Calculated properties

Compound & Symmetry & System & Method & Remark & Result & experiment \\
\hline
cubic SrNbO$_{3}$ & - & - & GGA-PBE & - & heat of formation -2.84 eV per atom & - \\
MnPdCo2Ni4 & Pmm2 & - & PET-OMat-S (machine-learned potential) & - & Hill shear modulus 80.01 GPa; VRH-averaged elastic modulus E 206.5 GPa; Poisson's ratio (Voigt–Reuss–Hill average) 0.290; v$_{L}$ (polycrystal) 5.431 km/s; v$_{t}$ (polycrystal) 2.951 km/s; Debye temperature from elastic constants 432.9 K & - \\
Ta$_{3}$Mo$_{2}$ & Fmmm & - & SevenNet-l3i5 (machine-learned potential) & - & V/N 17.3 Å3/atom & - \\
antimony sulfide bromide (SbSBr) & Pnma & - & r²SCAN+D3(BJ) & - & directional harmonic mean hole mass ⟨1/m$_{h}$*⟩⁻¹ 0.693 m_e & - \\
ordered Ta$_{0.25}$Nb$_{0.75}$P & P1 & P1 order with 38% unlike pairs & GGA-PBE & - & heat of formation -1.02 eV per atom & - \\
Ga2ScBN4 & Pm & - & SevenNet-l3i5 (machine-learned potential) & - & heat of formation -0.69 eV per atom & - \\
ordered MoS$_{0.5}$Se$_{1.5}$ & P3m1 & +3.6% uniaxial strain along [0001], other dimensions held & DFT-LDA & - & conduction-band effective mass 0.71 m_e & - \\
MoZrSe$_{4}$ & P$\bar{6}$m2 & +2% biaxial strain in the (0001) plane, other dimensions held & GFN1-xTB (tight binding) & doubtful: it relaxed to a cell whose proportions differ from the given one's by over 8% & strain energy per atom 8.245 meV per atom; average of the two in-plane principal stresses (tension taken as positive) 2.883 GPa & - \\
In$_{3}$Sb & Pm$\bar{3}$m & - & DFT-LDA & - & V/N 25.1 Å3/atom & - \\
MgZrO3 & Cm & -3.6% biaxial strain in the (001) plane & CHGNet 0.3.0 (machine-learned potential) & - & V/N 12.1 Å3/atom & - \\
MgCd$_{3}$SSe$_{3}$ & R3m & +3.6% shear strain between [1-100] and [11-20] & GGA-PBEsol & - & conduction-band effective mass 0.10 m_e & - \\
CsO3Cl & Pnma & - & PET-OMat-S (machine-learned potential) & - & V/N 24.3 Å3/atom & CsO3Cl (R3m): volume 19.67 Å³/atom (298 K, diffraction) \\